{"formula": "tetragonal Rb2TeI6", "sg": "P4/mnc", "xc": "r2SCAN+rVV10", "calculated least direct gap [eV]": 1.91, "calculated band gap with spin-orbit coupling [eV]": 1.44, "experiment": "optical gap 1.46 eV (300 K, diffuse reflectance)"}
{"formula": "rhombohedral MgZnMn2O6", "sg": "#146", "xc": "r2SCAN+U", "calculated least direct gap [eV]": 2.38}
{"formula": "tetragonal Rb2WBr2F4", "sg": "#139", "xc": "hybrid DFT (HSE06)", "calculated least direct gap [eV]": 2.50}
{"formula": "monoclinic LiYI4", "sg": "#12", "xc": "hybrid DFT (HSE06)", "calculated least direct gap [eV]": 3.08, "calculated band gap with spin-orbit coupling [eV]": 2.73, "calculated least direct gap with spin-orbit coupling [eV]": 2.76}
{"formula": "rhombohedral Ba3SeF3", "sg": "#148", "xc": "hybrid DFT (HSE06)", "calculated least direct gap [eV]": 0.93, "calculated band gap with spin-orbit coupling [eV]": 0.93}
{"formula": "rhombohedral LiPtF6", "sg": "#148", "xc": "hybrid DFT (HSE06)", "calculated least direct gap [eV]": 1.54}
{"formula": "CaB2O2(OH)4", "sg": "C2/c", "xc": "hybrid DFT (HSE06)", "calculated least direct gap [eV]": 7.76, "calculated band gap with spin-orbit coupling [eV]": 7.59}
{"formula": "monoclinic Sr2PbF8", "sg": "#8", "xc": "hybrid DFT (HSE06)", "calculated least direct gap [eV]": 4.44, "calculated band gap with spin-orbit coupling [eV]": 4.37, "calculated least direct gap with spin-orbit coupling [eV]": 4.46}
{"formula": "RbKCu2F8", "sg": "I-4", "xc": "hybrid DFT (HSE06)", "calculated least direct gap [eV]": 3.91, "calculated band gap with spin-orbit coupling [eV]": 3.88}
{"formula": "orthorhombic Rb4OTe", "sg": "#63", "xc": "hybrid DFT (HSE06)", "calculated least direct gap [eV]": 2.22, "calculated band gap with spin-orbit coupling [eV]": 2.17, "calculated least direct gap with spin-orbit coupling [eV]": 2.22}
{"formula": "CsBiCr2O8", "sg": "C2/m", "xc": "DFT (r2SCAN)", "calculated least direct gap [eV]": 2.29, "calculated band gap with spin-orbit coupling [eV]": 1.84}
{"formula": "monoclinic V2Te9", "sg": "#15", "xc": "hybrid DFT (HSE06)", "calculated least direct gap [eV]": 0.92, "calculated band gap with spin-orbit coupling [eV]": 0.78}
{"formula": "rhombohedral La2CoGaO6", "sg": "#148", "xc": "hybrid DFT (HSE06)", "calculated least direct gap [eV]": 3.68, "calculated band gap with spin-orbit coupling [eV]": 3.67}
{"formula": "monoclinic Li4FeAlO6", "sg": "#5", "xc": "hybrid DFT (HSE06)", "calculated least direct gap [eV]": 2.86}
{"formula": "orthorhombic K2TcN3", "sg": "#63", "xc": "hybrid DFT (HSE06)", "calculated least direct gap [eV]": 1.31, "calculated band gap with spin-orbit coupling [eV]": 1.21}
{"formula": "NiFe(PO4)2", "sg": "R3", "xc": "hybrid DFT (HSE06)", "calculated least direct gap [eV]": 1.22}
{"formula": "tetragonal Ca3Zn(SeO3)4", "sg": "#88", "xc": "DFT (r2SCAN)", "calculated least direct gap [eV]": 4.80}
{"formula": "monoclinic Ba2CaMoO6", "sg": "#12", "xc": "hybrid DFT (HSE06)", "calculated least direct gap [eV]": 3.55, "calculated band gap with spin-orbit coupling [eV]": 3.54}
{"formula": "rhombohedral Ba2MgB2S6", "sg": "#166", "xc": "hybrid DFT (HSE06)", "calculated least direct gap [eV]": 1.59, "calculated band gap with spin-orbit coupling [eV]": 1.59}
{"formula": "monoclinic Ge3BrCl5", "sg": "#12", "xc": "r2SCAN+rVV10", "calculated least direct gap [eV]": 2.28}
{"formula": "triclinic C24H20O10S2", "sg": "#2", "xc": "hybrid DFT (HSE06)", "calculated least direct gap [eV]": 3.24, "calculated band gap with spin-orbit coupling [eV]": 3.22}
{"formula": "(NH4)2InF5", "sg": "C2/c", "xc": "r2SCAN+rVV10", "calculated least direct gap [eV]": 6.02}
{"formula": "rhombohedral Pb4AlSb3O13", "sg": "#160", "xc": "hybrid DFT (HSE06)", "calculated least direct gap [eV]": 2.95, "calculated band gap with spin-orbit coupling [eV]": 2.08, "calculated least direct gap with spin-orbit coupling [eV]": 2.82}
{"formula": "CoMnO4", "sg": "P-1", "xc": "r2SCAN+U", "calculated least direct gap [eV]": 0.49}